Simulation summary

fluorite calcium fluoride, +1% equibiaxial strain in (001) by PBE0@PBE => calculated E_gap 10.2 eV [experiment: unstrained CaF2 (Fm-3m): band gap 12.6 eV]
orthorhombic CdMg2O3 (Immm), +3% equibiaxial strain in (001) by DFT-r2SCAN => calculated E_gap 2.2 eV
Mn3FeSb4 (P2/m) by DFT-PBEsol => calculated E_gap 0.0 eV
t-zirconia, under 8 GPa pressure by GW (G0W0@PBEsol) => calculated E_gap 5.7 eV [experiment: ZrO2 (tetragonal, P42/nmc) at ambient pressure: band gap 5.8 eV]
W2MoTe2SSe3, sheet by DFT-PBEsol => calculated E_gap 1.4 eV
hexagonal ordered Ta0.5Nb0.5S2 (P-6m2) by TPSS => calculated E_gap 0.0 eV
MgHgO2 (P3m1) by PBEsol0 => calculated E_gap 1.5 eV
cubic palladium (Pd) (Fm-3m), uniaxial ε_[111] = +1%, ε⊥ = 0 by DFT (LDA) => calculated E_gap 0.0 eV [experiment: unstrained Pd (Fm-3m): band gap 0 eV (a metal, no gap)]
rhombohedral sodium indate (NaInO2) (R-3m) by PBE0@PBE => calculated E_gap 2.9 eV [experiment: NaInO2 (rhombohedral delafossite, R-3m): band gap 3.9 eV (powder, diffuse reflectance spectroscopy)]
orthorhombic magnesium silicon arsenide (MgSiAs2) (Pna2_1) by HSE06@PBE => calculated E_gap 2.0 eV [experiment: MgSiAs2 (I-42d): band gap 1.83 eV]
rhombohedral CdHgSSe (R3m) by revPBE+D3(BJ) => calculated E_gap 0.0 eV
cubic ordered Mg0.75Cd0.25 (Pm-3m), lattice parameters set to Mg3Tm values by DFT-PBEsol => calculated E_gap 0.0 eV
SSeW, 2D sheet, lattice parameters set to PtSSe values by HSE03 => calculated E_gap 0.0 eV
magnesium oxide (MgO), 2D sheet by DFT-PBE => calculated E_gap 3.0 eV
GeSiO4 (Cmmm), +3% biaxial strain in the (001) plane, other dimensions held by GW (G0W0@PBE) => calculated E_gap 4.7 eV
NiCoAl2 (P4/mmm), on the lattice of RuCoAl2 by DFT-PBE => calculated E_gap 0.0 eV
WVS2Se2 (P3m1) by DFT-PBE => calculated E_gap 0.0 eV
rhombohedral AlAsBSb (R3m) by PBE+D3(BJ) => calculated E_gap 0.7 eV
Cu3Se2 (P-421m) by PBE+SOC => calculated E_gap 0.0 eV
MgZnO2 (P3m1) by GW (G0W0@LDA) => calculated E_gap 3.9 eV [experiment: Mg0.5Zn0.5O (alloy): band gap 4.5 eV (film)]
rhombohedral AlInO6Zn3 (R3m) by RPBE => calculated E_gap 1.7 eV
trigonal ordered Ga0.75Al0.25N (P3m1), +1% equibiaxial strain in (0001) by HSE06@PBE => calculated E_gap 3.6 eV [experiment: Ga0.75Al0.25N (alloy): optical gap 4.2 eV (film, nanostructure, 10 K, approximate absorption edge, waveguide layer in GaN quantum dot heterostructure, photoluminescence excitation)]
zinc-blende boron phosphide, under uniaxial strain of +1.5% in the [111] direction by HSE06@PBE => calculated E_gap 2.0 eV [experiment: unstrained BP (F-43m): band gap 2.0 eV (298 K)]
GeSe, sheet, -0.8% biaxial strain in its plane by DFT-PBEsol => calculated E_gap 0.8 eV
rhombohedral MgO4Sc2 (R3m), under 10 GPa pressure by DFT-HSE06 => calculated E_gap 4.5 eV
hexagonal C2Cr4GaIn (P-6m2), lattice parameters set to Cr4GaAlC2 values by DFT (LDA) => calculated E_gap 0.0 eV
TiNb2TaC4 (P2/m), +3.6% uniaxial strain along [010] by DFT (LDA) => calculated E_gap 0.0 eV
hexagonal CFNaO3Zn (P-6m2), under 6 GPa pressure by HSE06@PBE => calculated E_gap 4.2 eV
w-aluminum nitride, under uniaxial strain of +2% in the [11-20] direction by revPBE+D3(BJ) => calculated E_gap 4.3 eV [experiment: unstrained AlN (wurtzite, P63mc): band gap 6.1 eV (single crystal, 1.7 K, optical reflectance plus estimated exciton binding energy)]
hexagonal cobalt disilicide (CoSi2) (P6/mmm) by DFT (LDA) => calculated E_gap 0.0 eV
tetragonal As2In5P2Sb (I-4m2) by revPBE (remark: doubtful: so small a gap may close between the k-points) => calculated E_gap 0.0 eV
CoNiIn (P3m1), +1% biaxial strain in the (0001) plane by DFT-PBE => calculated E_gap 0.0 eV